Computed values

formula	space group	method	cell volume per atom [Å3/atom]	experiment
ordered Ta2.75Nb0.25Cr	Pm-3m, No. 221	PET-OMat-S (machine-learned potential)	16.6	-
Al2Te2ClI	P1, No. 1	r2SCAN+D3(BJ)	34.6	-
Fe2YAsP	Fmm2, No. 42	MACE-MPA-0 (machine-learned potential)	14.7	-
Zn2Rh4Sc2B	I4/mmm, No. 139	LDA	13.5	-
Bi8O8TeS3	C2/m, No. 12	PBEsol	18.1	-
Sn3Pd2RhY3	P-62m, No. 189	r2SCAN	21.4	-
CsRb2CrF6	Fm-3m	PBEsol	19.8	-
CrLiKO4	I-4, No. 82	r2SCAN+rVV10	17.0	CrLiKO4 (Pna21): volume = 15.01 Å³/atom (diffraction)
A15 PtV3	-	HSE06	13.5	volume = 13.89 Å³/atom (diffraction)
HgZn4S3Te2	Cm	PBEsol	23.5	-
Pt2GeSn	Pmmn	PBEsol	18.4	-
CaSr5SeTe5	Cm, No. 8	r2SCAN	35.8	-